La4MgRu in F-43m by r²SCAN -> volume 31 Å³/atom
La2ThO4S in R-3m, temperature: 300 by Boltzmann equation in PET-MAD, on a structure that the potential relaxed and DFT didn't -> mean lattice thermal conductivity at 300 K by the Boltzmann equation in a learned potential 6.43 W/(m K), lattice thermal conductivity in its best direction at 300 K by the Boltzmann equation in a learned potential 7.68 W/(m K), lattice thermal conductivity in its worst direction at 300 K by the Boltzmann equation in a learned potential 3.94 W/(m K), ratio of the best direction's lattice thermal conductivity to the worst's at 300 K by the Boltzmann equation in a learned potential 1.95, mean lattice thermal conductivity with one isotope of each element at 300 K by the Boltzmann equation in a learned potential 6.44 W/(m K), mean width of the phonons, as a share of their frequency, at 300 K by the Boltzmann equation in a learned potential 2.00 %
Sc6O5N in P-3m1, (01-12) surface by r²SCAN -> surface energy 1.3 J/m2
Mg6B2N in P-6m2 by r²SCAN -> formation energy -0.3 eV/atom
AuHgCd2 in I4/mmm, (110) surface by r²SCAN -> surface energy 0.3 J/m2
Pd2Si in I4/mmm by r2SCAN, from the Fermi surface -> mean plasma frequency 7.10 eV; vs measured: Pd2Si (P-62m): plasma energy = 2.8 eV (Drude fit to optical constants)
Ni2CrWO8 in Pmma by r²SCAN -> volume 12 Å³/atom
cubic barium zirconate in Pm-3m by HSEsol -> calculated band gap 4.7 eV; vs measured: band gap = 5.3 eV (cubic perovskite)